Benchmark for Pb2SiS4 (P21/c)

### Density
| source | value | notes |
|---|---|---|
| r2SCAN | 5.24 g/cm³ | calculated |
| r2SCAN+rVV10 | 5.43 g/cm³ | calculated |
| measured | 5.44 g/cm³ | monoclinic, directly measured density |

### Volume
| source | value | notes |
|---|---|---|
| r2SCAN | 25.85 Å³/atom | calculated |
| r2SCAN+rVV10 | 24.94 Å³/atom | calculated |
| measured | 24.43 Å³/atom | diffraction |